{"compound": "AgIn2Bi intermetallic", "space_group": "P4/mmm", "method": "DFT-LDA", "volume per atom [A^3/atom]": 23}
{"compound": "SiO2", "space_group": "P6422", "system": "+3% biaxial strain in the (0001) plane", "method": "GGA-PBE", "volume per atom [A^3/atom]": 14, "measured": "unstrained SiO2 (P6222): volume = 13.23 Å³/atom (diffraction)"}
{"compound": "ScCd2 intermetallic", "space_group": "Fd-3m", "method": "GGA-PBEsol", "volume per atom [A^3/atom]": 21}
{"compound": "α-ZrCr2", "method": "GGA-PBEsol", "volume per atom [A^3/atom]": 15, "measured": "volume = 15.65 Å³/atom (diffraction)"}